Calculations on cubic NNb with revTPSS yield an isotropic shear modulus of 136 GPa, an isotropic Young's modulus of 357 GPa, an isotropic Poisson's ratio of 0.317, an elastic constant C11 of 732 GPa, an elastic constant C12 of 120 GPa and an elastic constant C13 of 120 GPa. As measured, it has a shear modulus of 165 GPa (Voigt average of elastic constants measured by neutron scattering), a Young's modulus of 400 GPa (sound velocity), a Poisson's ratio of 0.26 (sound velocity), a C11 of 608 GPa (295 K, neutron scattering) and a C12 of 134 GPa (295 K, neutron scattering).
Calculations on rock-salt SmTe (Fm3̄m) (4f electrons in the valence) with RPBE yield an isotropic shear modulus of 21.7 GPa, an isotropic Young's modulus of 52.4 GPa, an isotropic Poisson's ratio of 0.208, an elastic constant C11 of 80.0 GPa, an elastic constant C12 of 4.9 GPa and an elastic constant C13 of 4.9 GPa.
Calculations on Ca₃Cr₂O₁₂Si₃ (Ia3̄d) with PBE+D3 yield an isotropic shear modulus of 88.0 GPa, an isotropic Young's modulus of 221 GPa, an isotropic Poisson's ratio of 0.257, an elastic constant C11 of 289 GPa, an elastic constant C12 of 82.7 GPa and an elastic constant C13 of 82.7 GPa. Experimentally, it has a shear modulus of 92 GPa (uvarovite garnet), a C11 of 304 GPa (uvarovite, garnet, single crystal, 298 K) and a C12 of 91 GPa (uvarovite, garnet, single crystal, 298 K).
With BEEF-vdW, we obtain for tellurobismuthite (Bi₂Te₃) an isotropic shear modulus of 9.56 GPa, an isotropic Young's modulus of 22.5 GPa, an isotropic Poisson's ratio of 0.175, an elastic constant C11 of 50.1 GPa, an elastic constant C12 of 11.7 GPa and an elastic constant C13 of 4.6 GPa. When it is measured, the shear modulus is 18 GPa (polycrystal, 300 K, resonant ultrasound), the Young's modulus is 32.4 GPa (single crystal, bulk, nanoindentation), the C11 is 68.47 GPa (single crystal, 300 K), the C12 is 21.8 GPa (280 K, ultrasound) and the C13 is 27.04 GPa (single crystal, 300 K).
Calculations on mullite-type AlBO₄Pb with r2SCAN+rVV10 yield an isotropic shear modulus of 55.8 GPa, an isotropic Young's modulus of 139 GPa, an isotropic Poisson's ratio of 0.251, an elastic constant C11 of 95.4 GPa, an elastic constant C12 of 40.4 GPa and an elastic constant C13 of 92.6 GPa.
With revPBE, we obtain for CaF₃Rb (Pm3̄m) an isotropic shear modulus of 23.9 GPa, an isotropic Young's modulus of 60.0 GPa, an isotropic Poisson's ratio of 0.254, an elastic constant C11 of 83.2 GPa, an elastic constant C12 of 19.4 GPa and an elastic constant C13 of 19.4 GPa. When it is measured, the shear modulus is 27.28 GPa (perovskite, 298 K, Hill average of measured single-crystal constants, ultrasonic pulse) and the Poisson's ratio is 0.27 (cubic perovskite, 298 K, Hill average of measured single-crystal elastic constants, ultrasonic pulse).
With optB86b-vdW, we obtain for alpha-SeSn (Pnma) an isotropic shear modulus of 19.7 GPa, an isotropic Young's modulus of 49.1 GPa, an isotropic Poisson's ratio of 0.244, an elastic constant C11 of 63.9 GPa, an elastic constant C12 of 11.9 GPa and an elastic constant C13 of 15.1 GPa. In experiments on it, the shear modulus is 9.7 GPa (ultrasonic pulse echo), the Young's modulus is 26.4 GPa (ultrasonic pulse echo) and the Poisson's ratio is 0.22 (α).
Calculations on diamond cubic Si (Fd-3m) with r2SCAN0 yield an isotropic shear modulus of 72.5 GPa, an isotropic Young's modulus of 176 GPa, an isotropic Poisson's ratio of 0.215, an elastic constant C11 of 178 GPa, an elastic constant C12 of 65.4 GPa and an elastic constant C13 of 65.4 GPa. Experimentally, it has a shear modulus of 66.5 GPa, a Young's modulus of 163 GPa (single crystal, listed for {111} crack plane), a Poisson's ratio of 0.27 (single crystal, in (100) plane), a C11 of 167.5 GPa (298 K), a C12 of 64 GPa (cubic, single crystal, 298 K, adiabatic) and a C13 of 67.4 GPa (single crystal, sample axes, axes 1 and 2 not cube axes, laser ultrasonics group velocity).
With r2SCAN+D3, we obtain for rutile F₂Ni an isotropic shear modulus of 40.1 GPa, an isotropic Young's modulus of 109 GPa, an isotropic Poisson's ratio of 0.359, an elastic constant C11 of 146 GPa, an elastic constant C12 of 126 GPa and an elastic constant C13 of 101 GPa. As measured, F2Ni (P42/mnm) has a shear modulus of 45.9 GPa (rutile, 300 K, Hill average from single-crystal elastic constants, ultrasonic pulse), a Poisson's ratio of 0.331 (rutile, 300 K, Hill average from single-crystal elastic constants, ultrasonic pulse), a C11 of 145 GPa (300 K, ultrasonic pulse superposition), a C12 of 110.4 GPa (300 K, ultrasonic pulse superposition) and a C13 of 90.9 GPa (300 K, ultrasonic pulse superposition).
Calculations on delta′-LiAl3 (Pm-3m) with BLYP yield an isotropic shear modulus of 32.4 GPa, an isotropic Young's modulus of 80.2 GPa, an isotropic Poisson's ratio of 0.239, an elastic constant C11 of 112 GPa, an elastic constant C12 of 20.8 GPa and an elastic constant C13 of 20.8 GPa.
Calculations on CsCl-type AgLa (Pm3̄m) with optB86b-vdW yield an isotropic shear modulus of 15.6 GPa, an isotropic Young's modulus of 42.9 GPa, an isotropic Poisson's ratio of 0.373, an elastic constant C11 of 67.5 GPa, an elastic constant C12 of 50.9 GPa and an elastic constant C13 of 50.9 GPa. As measured, AgLa (Pm-3m) has a C11 of 60.3 GPa (270 K, elastic constant measurement) and a C12 of 43.2 GPa (270 K, elastic constant measurement).
With optB86b-vdW, we obtain for rhombohedral Sb₂Te₃ (R3̄m) an isotropic shear modulus of 22.1 GPa, an isotropic Young's modulus of 54.7 GPa, an isotropic Poisson's ratio of 0.239, an elastic constant C11 of 75.5 GPa, an elastic constant C12 of 18.4 GPa and an elastic constant C13 of 23.9 GPa. Measurements on it find a shear modulus of 18 GPa (polycrystal, 300 K, resonant ultrasound) and a Young's modulus of 45 GPa (polycrystal, 300 K, resonant ultrasound).